Pd5In (space group R32); DFT-PBEsol; bulk modulus: 183 GPa
BeGeN2 (space group I-42d), +1.6% biaxial strain in the (100) plane; DFT-PBEsol; volume: 9.5 A^3/atom
LiGaSi2O6 (space group C222), on the lattice of LiAlSi2O6; DFT-HSE06; calculated smallest valence-to-conduction band gap at the same k-point: 6.765 eV
LiLaSn2O6 (space group R3, no. 146); N12; electron effective mass: 0.45 mₑ
In2Al2N3As (space group Cmm2); DFT-HSE06; calculated E_gap: 0.00 eV
MoIr5 (space group Cmmm, no. 65); HSE12s; lowest Γ-point phonon frequency excluding acoustic modes (imaginary reported as negative): 100.5 1/cm
Al4SiC4 (space group P6_3mc, no. 186), +1% [1-100] uniaxial strain; DFT-PBEsol; volume: 11.3 A^3/atom; vs experiment: unstrained Al4SiC4 (P63mc): volume 11.20 Å³/atom (298 K, diffraction)
LuGe2TaO8 (space group I-4, no. 82); DFT-r2SCAN (remark: doubtful); reciprocal of the direction-averaged inverse hole effective mass: 1.554 mₑ